Computed values

When RbMgSbCl6 [P312, No. 149] is calculated with DD-r2SCANH, the computed band gap is 5.80 eV.
When Au2P2Se3S [P1, No. 1] is calculated with HISS (remark: doubtful), the computed smallest direct gap is 1.033 eV.
We ran AM05 on TiSe [Pnma] and found that its volume is 16.8 Å³ per atom. When TiSe (Pnma) is measured, the volume is 17.56 Å³/atom (diffraction).
We ran MS2 on Cr3Si-type Ti3Pt (-1% equibiaxial strain in (111)) and found that its density of states within about 0.2 eV of the Fermi level is 1.192 states/eV per atom.